Calculated properties

When tetragonal MnRh2Ga4 (space group P4/mmm, #123) is calculated with BEEF-vdW, the average volume per atom is 15.4 Å³/atom.
When cubic Rn (space group Im-3m, #229) (at 1.5 GPa) is calculated with HSE06+D3, the average volume per atom is 56.2 Å³/atom.
When Sc2TaNbO8 (space group Pnc2) (+2.4% biaxial strain in the (001) plane) is calculated with PBEsol, the average volume per atom is 11.8 Å³/atom.
We ran r²SCAN on orthorhombic Ru2NiCuAl6 (space group Amm2, #38) and found that its average volume per atom is 13.3 Å³/atom.
We ran PBEsol on tetragonal Fe2Rh5Pt (space group I4/mmm, #139) (-1.5% biaxial strain parallel to (001)) and found that its average volume per atom is 13.3 Å³/atom.
We ran r²SCAN on Mn3PtPdNi7 (space group Fmmm) and found that its average volume per atom is 12.1 Å³/atom.
We ran r2SCAN+rVV10 on monoclinic TiSnPtTe6 (space group Cm, #8) (-2.4% biaxial strain parallel to (010)) and found that its average volume per atom is 28.2 Å³/atom.
When Fe7Pt (space group I4/mmm) is calculated with SevenNet-0 (machine-learned potential), the average volume per atom is 12.5 Å³/atom.
We ran SevenNet-l3i5 (machine-learned potential) on orthorhombic Ca3SnF2 (space group Cmcm, #63) (at 2 GPa) and found that its average volume per atom is 21.9 Å³/atom.
We ran r²SCAN on rhombohedral Ga2AlB2P5 (space group R3m, #160) (+1% uniaxial strain parallel to [0001]) and found that its average volume per atom is 16.9 Å³/atom.
We ran rev-vdW-DF2 on PtS2O8 (space group C2/m) and found that its average volume per atom is 13.2 Å³/atom.
When orthorhombic Ag3PSe4 (space group Pmn21, #31) (+1.5% biaxial strain parallel to (001)) is calculated with PBEsol, the average volume per atom is 23.7 Å³/atom.
When In4GaAs4Sb (space group R3m) is calculated with PET-OMAD-S (machine-learned potential), the average volume per atom is 28.3 Å³/atom.
When monoclinic MnReB8 (space group P2/m, #10) is calculated with r²SCAN, the average volume per atom is 7.8 Å³/atom.
We ran r²SCAN on orthorhombic perovskite ScVO3 and found that its average volume per atom is 10.2 Å³/atom.
We ran PBEsol on rhombohedral Fe3NiS6 (space group R-3, #148) and found that its average volume per atom is 14.1 Å³/atom.
When tetragonal La2Cr2CSi2 (space group I4/mmm, #139) (at 6 GPa) is calculated with vdW-DF3-opt2, the average volume per atom is 16.7 Å³/atom.
When tetragonal InPt5Pd2 (space group I4/mmm, #139) is calculated with SOGGA11, the average volume per atom is 15.7 Å³/atom.
When orthorhombic Pb2BeZnSe4 (space group Pmmm, #47) is calculated with r²SCAN, the average volume per atom is 24.2 Å³/atom.
When orthorhombic Ir3Rh3Pt2Al8 (space group Fmm2, #42) (ordered Fmm2 structure with 71% unlike-atom pairs) is calculated with PET-MAD-S 1.6 (machine-learned potential) (remark: doubtful: it relaxed to a cell whose proportions differ from the given one's by over 8%), the average volume per atom is 13.7 Å³/atom.
When cubic cobalt(II) oxide (space group Fm-3m, #225) (+0.8% biaxial strain parallel to (110)) is calculated with rigid-ion Morse (force field) (remark: not the ground state), the average volume per atom is 9.7 Å³/atom. Measurements on unstrained CoO (Fm-3m) find a volume of 9.68 Å³/atom (diffraction).
We ran BEEF-vdW on tetragonal V2Rh (space group I4/mmm, #139) and found that its average volume per atom is 13.7 Å³/atom.
When rhombohedral BiAsTe3 (space group R3m, #160) is calculated with HSE06+D3, the average volume per atom is 30.7 Å³/atom.
We ran PET-OMAD-S (machine-learned potential) on tetragonal Pt4CoCuAl6 (space group I4/mmm, #139) (+0.5% biaxial strain parallel to (001)) and found that its average volume per atom is 13.6 Å³/atom.
We ran PET-OMat-S+D3(BJ) (machine-learned potential) on trigonal CsAlAsH (space group P3m1, #156) and found that its average volume per atom is 24.5 Å³/atom.
When rhombohedral Sc4AuAg2Cd (space group R-3m, #166) (+2% uniaxial strain parallel to [0001]) is calculated with PBEsol, the average volume per atom is 19.8 Å³/atom.
We ran BEEF-vdW on hexagonal Rb2NaBi (space group P63/mmc, #194) and found that its average volume per atom is 47.0 Å³/atom.
When orthorhombic MoPtGa (space group Cmmm, #65) is calculated with r2SCAN+SOC, the average volume per atom is 15.2 Å³/atom.
We ran rev-vdW-DF2 on Mo3S2Te4 (space group P3m1) and found that its average volume per atom is 23.4 Å³/atom.
When orthorhombic YLu3Cu4C4 (space group Fmm2, #42) is calculated with r²SCAN, the average volume per atom is 15.0 Å³/atom.
We ran HSE06 on orthorhombic Cr2Pd2AgAu3 (space group Fmmm, #69) and found that its average volume per atom is 16.4 Å³/atom.
We ran PBEsol+D3(BJ) on CsCl-type LuZn and found that its average volume per atom is 19.3 Å³/atom. Measurements on it find a volume of 21.27 Å³/atom (diffraction).